r2SCAN+D3(BJ) gives ZrAs2O6F2 in #164 (at 6 GPa) (remark: without LO-TO splitting) a highest zone-center phonon of 1043 cm-1.

HSE06 gives hexagonal close-packed lutetium (+1% biaxial strain in the (11-20) plane) a lowest optical phonon at the zone centre (negative if imaginary) of 62.59 cm⁻¹.

Experimentally, CuMoO4 (P-1) has a = 4.737, b = 4.872, c = 5.864 Å (crystal structure determination, on the paper's own axes). r²SCAN gives CuMoO4-III in P-1 (remark: not the ground state) a lattice constant b of 4.858 Å, a lattice constant c of 5.874 Å, a density of 5.562 g/cm³, a mean distance to the nearest neighbour of 1.834 Å, a shortest distance from Mo to its first shell of neighbours of 1.756 Å and a longest distance from Mo to its first shell of neighbours of 2.321 Å.

rev-vdW-DF2 predicts that PtSnTiSe6 in #156 (+3.6% biaxial strain in the (0001) plane) has a density of states within about 0.2 eV of the Fermi level of 0.339 states/eV per atom, an energy relative to the unstrained cell of 23.57 meV/atom and a mean in-plane stress, positive in tension of 4.198 GPa.

HSE06 gives half-Heusler NiZrGe a volume of 17 Å³/atom.

PBEsol gives AuRbCs3I2Cl in #6 a theoretical band gap of 3.3 eV.

r²SCAN gives TiGeO4 in #13 (remark: without LO-TO splitting) a highest zone-center phonon of 808 cm-1.

PBEsol gives Zn4MgAg in #174 a density of states within about 0.4 eV of the Fermi level of 0.220 states/eV per atom and a highest zone-centre vibration of the computed cell of 253.0 cm⁻¹.